{"compound": "AgRh", "space_group": "No. 123", "method": "PBEsol", "cell volume per atom [Å3/atom]": 15.1}
{"compound": "Mo4Se3STe4", "system": "sheet", "method": "rSCAN", "remark": "doubtful: it includes the strain energy of another functional's geometry", "alloy formation energy referenced to the corresponding MoSTe and MoSeTe sheets [meV atom⁻¹]": -2.078}
{"compound": "WSeTe", "space_group": "No. 187", "system": "neutral Te-site vacancy (V_Te), 24-atom cell, from the pure elements", "method": "r2SCAN+rVV10", "remark": "doubtful: it includes the strain energy of another functional's geometry", "formation enthalpy [eV]": 2.21}
{"compound": "Pb2NiWO6", "space_group": "Fm-3m", "method": "HSE06", "calculated band-gap energy [eV]": 3.71}
{"compound": "CoNiSi₂(100) surface", "space_group": "No. 4", "system": "4.4 Å film", "method": "r²SCAN", "surface energy σ [J/m^2]": 1.44}
{"compound": "LaRuSi₃(100) surface", "space_group": "No. 107", "system": "8.5 Å film", "method": "PBEsol", "remark": "doubtful: it includes the strain energy of another functional's geometry", "surface energy σ [J/m^2]": 1.49}
{"compound": "TaW(100) surface", "space_group": "No. 65", "system": "9.6 Å film", "method": "PBEsol", "calculated band-gap energy [eV]": 0.00}
{"compound": "TaGe₂Sb(11-20) surface", "space_group": "No. 160", "system": "7.3 Å film", "method": "PBEsol", "work function φ [eV]": 4.67}
{"compound": "corundum-type diindium trioxide", "space_group": "No. 167", "method": "revPBE", "calculated minimum direct energy gap [eV]": 1.308, "expt.": "In2O3 (Ia-3): band gap 2.7 eV"}
{"compound": "MnP₂SnSe₅S", "system": "isolated sheet", "method": "r²SCAN", "remark": "doubtful", "directionally averaged hole effective mass (harmonic mean) [m_0]": 0.514}
{"compound": "AuCdSb", "space_group": "F-43m", "system": "(110) surface, 4.7 Å film", "method": "LDA", "work function φ [eV]": 4.30}
{"compound": "Ge₅Si(100) surface", "space_group": "No. 119", "system": "8.1 Å film, hydrogen-capped", "method": "LDA", "remark": "doubtful: it includes the strain energy of another functional's geometry", "surface formation energy with respect to the bulk and H₂ molecules [J/m^2]": 0.262}
{"compound": "Nb2Mo3", "space_group": "C2/m", "system": "(100) surface, 13.0 Å film", "method": "PBEsol", "surface energy σ [J/m^2]": 3.23}
{"compound": "EuZn3", "space_group": "Fm-3m", "method": "PBEsol", "cell volume per atom [Å3/atom]": 18.2}
{"compound": "α-CsCl", "space_group": "Pm-3m", "system": "neutral Cl vacancy, 32-atom cell, Cl-rich", "method": "r²SCAN", "remark": "doubtful: it includes the strain energy of another functional's geometry", "formation enthalpy [eV]": 4.88}
{"compound": "GaAlO₃(11-20) surface", "space_group": "No. 161", "system": "7.3 Å film", "method": "PBE+D3", "electron affinity χ [eV]": 4.73}
{"compound": "Sn2Si4C5Ge", "space_group": "P3m1", "system": "neutral Sn vacancy (site 2 of 2), 36-atom cell", "method": "PBEsol", "density of states N(E) averaged over approximately EF ± 0.4 eV [states/eV per atom]": 0.157}
{"compound": "CsCl-type MgRh(110) surface", "space_group": "No. 221", "system": "4.4 Å film", "method": "PBE", "work function φ [eV]": 3.87}
{"compound": "InAl₄Sb₅(100) surface", "space_group": "No. 44", "system": "8.9 Å film", "method": "vdW-DF-cx", "electron affinity χ [eV]": 3.87}
{"compound": "Sc₃In₂N₅(010) surface", "space_group": "No. 71", "system": "4.6 Å film", "method": "RPBE", "calculated minimum direct energy gap [eV]": 1.125}
{"compound": "MoReSe₄", "space_group": "No. 8", "method": "rev-vdW-DF2", "average interlayer spacing [Å]": 6.539}
{"compound": "AgCuAl₂", "space_group": "No. 160", "method": "PBEsol", "density of states N(E) averaged over approximately EF ± 0.4 eV [states/eV per atom]": 0.320}
{"compound": "Ta2O5", "space_group": "Pmmn", "system": "(010) surface, 13.1 Å film", "method": "HSE06@PBE", "calculated minimum direct energy gap [eV]": 3.897, "expt.": "bulk Ta2O5 (Amm2): band gap 4.0 eV (powder, diffuse reflectance)"}
{"compound": "orthorhombic nickel monogermanide(100) surface", "space_group": "No. 62", "system": "10.5 Å film", "method": "LDA", "surface energy σ [J/m^2]": 2.20}
{"compound": "MoIrCuAl₆(100) surface", "space_group": "No. 107", "system": "8.0 Å film", "method": "LDA", "surface energy σ [J/m^2]": 1.53}
{"compound": "TaWSSe₃", "space_group": "No. 156", "system": "Ta-site Nb (Nb_Ta), 1 in 4", "method": "r2SCAN+D3(BJ)-ATM", "density of states N(E) averaged over approximately EF ± 0.4 eV [states/eV per atom]": 0.363}
{"compound": "WMoSi₄(100) surface", "space_group": "No. 12", "system": "7.9 Å film", "method": "PBE", "mean distance to the closest neighbouring atom [Å]": 2.547, "distance between the top and bottom atomic planes of the slab [Å]": 6.346, "minimum interatomic distance [Å]": 2.537}
{"compound": "V2MoRu", "space_group": "Fm-3m", "system": "(110) surface, 6.4 Å film", "method": "PBEsol", "work function φ [eV]": 4.85}
{"compound": "NaNbO₂(11-20) surface", "space_group": "No. 194", "system": "7.4 Å film", "method": "PBE", "ionization potential (IP) [eV]": 2.60}
{"compound": "In₂AlNP₂", "space_group": "No. 156", "method": "MACE-MPA-0 (machine-learned potential)", "enthalpy of formation [eV/atom]": -0.17}
{"compound": "alpha-moly disilicide(001) surface", "system": "3.9 Å film", "method": "LDA", "surface energy σ [J/m^2]": 2.62}
{"compound": "Fe2Ni", "space_group": "Immm", "method": "PBEsol", "lattice parameter a [Å]": 2.512, "lattice parameter b [Å]": 3.377, "unit-cell edge length c [Å]": 7.819}